Computed values

Formula  Symmetry  System  Functional  Remark  Result  experimental value
MgCu3O4  P3m1  -  PBEsol  -  density ρ 5.114 g/cm^3; average nearest-neighbor distance 1.932 angstrom; a 3.175 angstrom; cell parameter along the c axis 10.38 angstrom; mean distance between the copper site and the 4 closest atoms 1.945 angstrom  -
WMoSe₂Te₂  P3m1  biaxial ε∥ = -1%, (0001) plane  optB88-vdW  doubtful: the k-points may have missed a band edge, or a crossing of bands  CBM effective mass 0.58 mₑ  -
ordered VSn₀.₅Ge₀.₅  Pmmm  -  PBE  doubtful: it includes the strain energy of another functional's geometry  formation energy from the elements 0.14 eV atom⁻¹  -
KInBr₂  P3̄m1  -  rSCAN  -  CBM effective mass 0.40 mₑ  -
orthorhombic BiNiO3  Pnma  +3% biaxial strain in the (001) plane  LDA  -  V/N 10.9 A^3/atom  -
CdHgZnS₃  P3m1  biaxial ε∥ = -1.2%, (0001) plane  Stillinger-Weber (force field)  -  total energy per atom referenced to zero strain 2.966 meV/atom; mean in-plane stress σ∥ (positive = tensile) -1.729 GPa  -
SnC7  P-43m  -  r²SCAN  -  arithmetic mean of the Voigt and Reuss shear moduli 205.7 GPa; VRH-averaged elastic modulus E 495.2 GPa; C11 530.9 GPa; C12 152.4 GPa; C44 217.4 GPa  -
La₂Ag₄MgCd  P4/mmm  -  WC+SOC  -  mean density of states in a window of roughly ±0.2 eV centred on EF 0.957 states/eV per atom  -
TiSSe  -  two-dimensional structure, constrained to the SnSSe lattice  HSE06  doubtful  valence band maximum below the vacuum level 6.24 eV  -
Fe  Fm3̄m  -  PBE  doubtful  C44 239.8 GPa; Hill-averaged Poisson ratio 0.253; vL (polycrystal) 7.526 km s⁻¹; polycrystalline shear wave velocity 4.330 km s⁻¹; Debye characteristic temperature from elastic data 659.6 K  Fe (Im-3m): longitudinal speed of sound = 5.95 km/s (polycrystal, 295 K), transverse speed of sound = 3230 m/s (from measured elastic properties), Debye temperature = 453 K (calorimetric, fitted to heat capacity curve); Fe (α, bcc, Im-3m): Poisson's ratio = 0.29
Ga₅AlN₆  P3m1  biaxial ε∥ = -1.2%, (101̄0) plane  r²SCAN  -  computed electronic band gap 2.70 eV  -
VNbCN  P3m1  -  PBE  -  a 2.949 angstrom; cell parameter along the c axis 5.276 angstrom; density ρ 7.097 g/cm^3; average nearest-neighbor distance 2.122 angstrom  -
LaTiAl₂O₆  P4/mmm  -  optB88-vdW  -  computed electronic band gap 0.00 eV  -
ordered Hf₀.₈Zr₀.₂N  I4/mmm  biaxial ε∥ = +2%, (001) plane  LAK  -  computed electronic band gap 0.00 eV  -
WMoS2Se2  P-6m2  +3.6% biaxial strain in the (0001) plane  rev-vdW-DF2  without LO-TO splitting  maximum zone-center phonon frequency (no LO-TO splitting) 428 cm^-1  -
PtNi3Si4  Cmc21  -  WC  -  mean density of states in a window of roughly ±0.4 eV centred on EF 0.285 states/eV per atom  -